DFT results

Fr2Tl2I3Br in Pm
functional: DFT (PBEsol)
transverse wave speed cT in a polycrystalline solid: 0.970 km s⁻¹
elastic Debye temperature θD: 89.67 K

NaLi2F3 in Immm
functional: mBEEF
effective mass of electrons: 0.71 m0

Sr2NbO4 in I4/mmm, +2% uniaxial strain along [110]
functional: r²SCAN+SOC
volume per atom: 14.7 Å³/atom

Pb3SiO8 in R-3
functional: PET-OMat-S (machine-learned potential)
volume per atom: 11.8 Å³/atom

InPb in P4/mmm
functional: SevenNet-0 (machine-learned potential)
remark: without LO-TO splitting
ω_max(Γ): 65 cm^-1

MgZn3Te4 in Amm2
functional: DFT (r2SCAN)
volume per atom: 31.4 Å³/atom

Cu4Hg2SiGeS8 in Pm, +0.5% strain applied along the [100] axis
functional: DFT (r2SCAN)
wavenumber of the lowest-lying optical phonon at the Brillouin zone centre (negative if imaginary): 33.16 cm^-1

SrO2 in Immm
functional: MACE-MPA-0 (machine-learned potential)
volume per atom: 15.7 Å³/atom
experiment: SrO2 (I4/mmm): volume 13.76 Å³/atom (diffraction)

Hf2Zr2CN in Cmmm
functional: DFT (r2SCAN)
room-temperature resistivity: 27.0 micro-ohm cm

NbPdGa in P-6m2
functional: PBEsol+DMFT
largest persistent d-electron local moment in the paramagnet: 0.149 μB
maximum equal-time d-shell moment: 1.765 μB
QP mass enhancement: 1.120

Sc4ZrO4 in I4/m, at the lattice parameters of Sc4ZrN4
functional: DFT (r2SCAN)
density of states N(E) averaged over approximately EF ± 0.2 eV: 0.508 states/eV per atom

Li2Ta2SeS3 in P3m1
functional: mBJ
effective mass of electrons: 0.57 m0

Mg3ZnO4 in C2/m
functional: HSE06+BSE
refractive index at 589 nm including excitonic effects: 1.908

In4GaP2As3 in R3m
functional: DFT (r2SCAN)
formation enthalpy: -0.38 eV atom⁻¹

HfZrGe2O8 in Cm
functional: optB88-vdW
theoretical smallest valence-to-conduction band gap at the same k-point: 3.655 eV

TaNb2Mo in Immm, at the lattice parameters of HfNb2Mo
functional: LDA (VWN)
density of states N(E) averaged over approximately EF ± 0.2 eV: 1.023 states/eV per atom
mean Fermi velocity ⟨vF⟩: 4.448 10⁵ m/s

AuAgCu2 in P4/mmm
functional: PET-OMAD-S (machine-learned potential)
elastic stiffness c44: 71.33 GPa
Poisson's ratio from the Hill-averaged bulk and shear moduli: 0.372
polycrystalline longitudinal elastic wave velocity vl: 3.928 km s⁻¹
transverse wave speed cT in a polycrystalline solid: 1.774 km s⁻¹
elastic Debye temperature θD: 246.6 K

In5AlSb4As2 in P3m1
functional: r²SCAN50
theoretical Eg: 2.02 eV

W3Mo3Pt2 in P-4m2
functional: DFT (r2SCAN)
volume per atom: 15.5 Å³/atom

Sc2RuPd in P4/mmm
functional: MACE-MPA-0 (machine-learned potential)
elastic stiffness c44: 48.61 GPa
Poisson's ratio from the Hill-averaged bulk and shear moduli: 0.310
polycrystalline longitudinal elastic wave velocity vl: 5.310 km s⁻¹
transverse wave speed cT in a polycrystalline solid: 2.785 km s⁻¹
elastic Debye temperature θD: 359.0 K

BeZnPb2P2As2 in P1
functional: DFT (r2SCAN)
volume per atom: 23.6 Å³/atom

RbKS5 in Cm
functional: EV93
theoretical smallest valence-to-conduction band gap at the same k-point: 1.799 eV

Pb3Sn2S4Se in R3m, +1.6% (0001) biaxial strain, out-of-plane dimension fixed
functional: DFT (r2SCAN)
strain energy per atom: 6.966 meV atom⁻¹
average in-plane stress (tensile positive): 2.098 GPa

SrMn2Sb2 in P-3m1, +1% equibiaxial strain in (0001)
functional: SevenNet-l3i5 (machine-learned potential)
remark: not the ground state
volume per atom: 28.8 Å³/atom